MgTiO3 (R3, #146), spin polarization neglected / r2SCAN+U / cell volume per atom: 10 Å^3/atom [lab value: MgTiO3 (R-3): volume = 10.25 Å³/atom (diffraction)]
EuMgSc2O5 (Cmcm, #63) / DFT-PBE / cell volume per atom: 12 Å^3/atom
NaAl3Ti2O9 (P-3, #147) / DFT-r2SCAN / cell volume per atom: 10 Å^3/atom
LiTlO2 (I41/amd, #141) / r2SCAN+rVV10 / cell volume per atom: 12 Å^3/atom
BaErCuS3 (Cmcm, #63) / DFT-r2SCAN / cell volume per atom: 23 Å^3/atom
HfOsP (Pnma, #62) / DFT-r2SCAN / cell volume per atom: 15 Å^3/atom
TiZn (P4/mmm, #123) / DFT-r2SCAN / cell volume per atom: 15 Å^3/atom
FeCoNiGe (F-43m, #216) / DFT-r2SCAN / cell volume per atom: 12 Å^3/atom
AcTh2PS4 (P21/c, #14) / r2SCAN+rVV10 / cell volume per atom: 24 Å^3/atom
Sc2MgMo3 (P63/mmc, #194) / DFT-PBE / cell volume per atom: 19 Å^3/atom
Na5Fe6Ge2As4 (Cmm2) / DFT-r2SCAN / cell volume per atom: 20 Å^3/atom
CsLaCd2Te4 (P3m1) / DFT-r2SCAN / cell volume per atom: 40 Å^3/atom